First-principles data

At the HSE06+D3 level, Cs2Hg3Ge2 (space group I213) shows a calculated least direct gap of 0.59 eV and a density of 6.59 g/cm³.
At the r2SCAN level, CaReSiO5 (space group C2/c) shows a calculated least direct gap of 1.49 eV.
In experiments on LiZnN (F-43m), the band gap is 1.98 eV (photoacoustic spectroscopy). At the HSE06 level, LiZnN (space group Pnma) shows a calculated least direct gap of 1.99 eV.
At the PBE level, Br1 Cu1 Mn1 Se1 (space group P4/nmm) shows a calculated least direct gap of 1.21 eV.
According to HSE06, Cl7 I1 S1 (space group Cm) has a calculated least direct gap of 3.00 eV.
According to r2SCAN, B2 Eu1 O6 Zr1 (space group P-31c) has a calculated least direct gap of 0.70 eV.
At the HSE06 level, Ga1 O4 Ta1 (space group Cmmm) shows a calculated least direct gap of 3.63 eV.
In experiments on Ba1 O3 Sb1 (breathing-distorted cubic perovskite, Fm-3m), the smallest direct gap is 2.54 eV (powder, 300 K, diffuse reflectance spectroscopy). At the r²SCANh level, Ba1 O3 Sb1 (space group R-3) shows a calculated least direct gap of 2.82 eV, a density of 6.73 g/cm³ and an energy above competing phases of 81 meV/atom.
According to HSE06, ordered HfSe0.5S1.5 (space group P-3m1) has a calculated least direct gap of 1.58 eV.
At the r2SCAN level, Li3AlH6 (space group R-3) shows a calculated least direct gap of 4.42 eV.
According to PBE, Al1 K1 O8 S2 (space group P-3) has a calculated least direct gap of 5.90 eV.
According to HSE06, Si3TeO8 (space group C2) has a calculated least direct gap of 5.39 eV.